{"compound": "BrSbSe", "space_group": "Pnma", "method": "HSEsol", "calculated least direct gap [eV]": 2.06, "calculated band gap with spin-orbit coupling [eV]": 1.77, "density [g/cm³]": 5.41, "energy above competing phases [meV/atom]": -30, "measured": "band gap 1.84 eV (SbSI type), density 5.57 g/cm³ (298 K, X-ray)"}
{"compound": "BiKO2", "space_group": "Fdd2", "method": "r2SCAN+rVV10", "volume [Å³ per atom]": 18.2, "measured": "BiKO2 (C2/c): volume 18.92 Å³/atom (diffraction)"}
{"compound": "CNaY2", "space_group": "P-3m1", "method": "DFT-r2SCAN", "net magnetic moment [μB per atom]": 0.20}
{"compound": "Li4Ba3Ge2N6", "space_group": "C2/m", "method": "r2SCANh", "formation energy [eV per atom]": -0.66}
{"compound": "BC4Hf2Nb3", "space_group": "Cmcm", "method": "DFT-r2SCAN", "net magnetic moment [μB per atom]": 0.00}
{"compound": "Ag2P3", "space_group": "C2/m", "method": "DFT-r2SCAN", "volume [Å³ per atom]": 19.6}
{"compound": "In2Te4Zn", "space_group": "I-42m", "method": "r2SCAN+rVV10", "formation energy [eV per atom]": -0.47}
{"compound": "B2BeC2", "space_group": "P6_3/mmc", "method": "DFT-r2SCAN", "formation energy [eV per atom]": -0.12}
{"compound": "Ga8Y3", "space_group": "P6/mmm", "system": "no spin", "method": "DFT-r2SCAN", "density [g/cm³]": 5.82, "cohesive energy [eV/atom]": 3.68, "states at Fermi level [per eV per atom]": 0.468}
{"compound": "cubic Laves phase Al2Tm", "method": "DFT-PBE", "formation energy [eV per atom]": -0.50}
{"compound": "Cl8Mg3Na2", "space_group": "R-3m", "method": "r2SCAN+rVV10", "density [g/cm³]": 2.24, "energy above competing phases [meV/atom]": 3, "cohesive energy [eV/atom]": 3.60}
{"compound": "NbO4Ti", "space_group": "Cmmm", "system": "double counting: following, kelvin: 600", "method": "PBEsol+DMFT at 600 K", "magnetic ions' share of the states at the poorer edge of the gap by DMFT, taken as 0 if there is no gap or a wide band sets it [%]": 0.0}
{"compound": "CsLaOs2O7", "space_group": "P4/mmm", "method": "DFT-r2SCAN", "largest atomic moment [μB]": 0.97, "magnetisation [T]": 0.00, "lead of parallel spins over the best other order [meV per magnetic atom]": -79}
{"compound": "NiPV(111) surface", "space_group": "P4/nmm", "method": "RPBE", "adsorption energy of H by RPBE [eV]": -0.64}
{"compound": "O3Sc2", "space_group": "C2/m", "method": "DFT-PBE", "formation energy [eV per atom]": -3.42, "measured": "O3Sc2 (Ia-3): formation enthalpy -1908.7 kJ/mol (298 K)"}
{"compound": "AsCs2F5", "space_group": "I4mm", "method": "DFT-r2SCAN", "volume [Å³ per atom]": 22.7}